Calculated properties

## Ga2Ir5Ti [I4/mmm, no. 139]
r2SCAN results
volume: 14.1 Å^3/atom

## CdF16Mg3V4 [Cmmm, no. 65]
r2SCAN+U results
volume: 12.2 Å^3/atom

## C6Sc7Y [R3, no. 146]
r2SCAN+rVV10 results
volume: 13.8 Å^3/atom

## Mn3N4V [Pm-3m, no. 221]
r2SCAN results
volume: 9.1 Å^3/atom

## Fe2LaO5 [Pbam, no. 55]
r2SCAN+U results
volume: 12.3 Å^3/atom

## AlPS4 (aluminum thiophosphate) [C2/m, no. 12], no spin
r2SCAN+rVV10 results
volume: 20.3 Å^3/atom
measured: AlPS4 (P222): volume 23.99 Å³/atom (diffraction)

## Ag2Al2CGa [P-3m1, no. 164]
r2SCAN results
volume: 14.7 Å^3/atom

## Ag2InAlO4 [P-3m1]
r2SCAN results
volume: 12.8 Å^3/atom

## Ge3Ho2Na2SnTe8 [Pm, no. 6]
r2SCAN+rVV10 results
volume: 30.3 Å^3/atom

## CoCu6Ni8 [P-3m1, no. 164]
r2SCAN results
volume: 10.9 Å^3/atom

## NaSi2N3 [Cmc21]
r2SCAN results
volume: 10.5 Å^3/atom
measured: volume 10.59 Å³/atom (293 K, diffraction)

## La2N3H3 [C2/m]
r2SCAN results
volume: 14.6 Å^3/atom

## CuS8Sc5 [F-43m, no. 216]
r2SCAN results
volume: 21.1 Å^3/atom

## HgZn3Ga4As4Te4 [Pm]
r2SCAN+rVV10 results
volume: 25.8 Å^3/atom

## Cu6KO8 [C2/m, no. 12]
r2SCAN+U+rVV10 results
volume: 13.1 Å^3/atom

## Sm2AlCrO6 [P21/c]
r2SCAN+U results
volume: 10.9 Å^3/atom

## NdInO3 [Pnma]
HSE06 results
volume: 13.6 Å^3/atom

## NaGdO2 [R-3m]
r2SCAN results
volume: 14.3 Å^3/atom
measured: NaGdO2 (I41/amd): volume 14.28 Å³/atom (diffraction)

## CuReO4 (copper(I) perrhenate) [P-43m, no. 215]
r2SCAN+U+rVV10 results
volume: 13.3 Å^3/atom

## SeTeTlY [R-3m, no. 166]
r2SCAN+rVV10 results
volume: 31.3 Å^3/atom

## AlPSZn [Pca21, no. 29]
r2SCAN results
volume: 20.0 Å^3/atom

## N4TiZr2 [Pnma, no. 62]
HSE06 results
volume: 11.2 Å^3/atom

## Ba2S8W3 [P321, no. 150]
r2SCAN+rVV10 results
volume: 24.6 Å^3/atom

## chalcopyrite lithium indium telluride [I-42d, no. 122]
r2SCAN+rVV10 results
volume: 32.7 Å^3/atom

## Cu2IrZn [C2/m, no. 12]
r2SCAN results
volume: 12.8 Å^3/atom

## B4Co3Ir [Pm, no. 6]
r2SCAN results
volume: 8.3 Å^3/atom

## OsP4Si2 [Pc, no. 7]
r2SCAN results
volume: 16.4 Å^3/atom

## Ni4In3SnO12 [R3]
r2SCAN results
volume: 10.7 Å^3/atom

## CaNi8Zn11Ge4 [Imm2]
r2SCAN+rVV10 results
volume: 13.3 Å^3/atom

## LiCd2GaO4 [Pc]
r2SCAN results
volume: 13.3 Å^3/atom

## CsO4RbSnSr [I-4, no. 82]
HSE06 results
volume: 22.7 Å^3/atom

## Ta4Ni3P4 [Pm]
r2SCAN results
volume: 13.5 Å^3/atom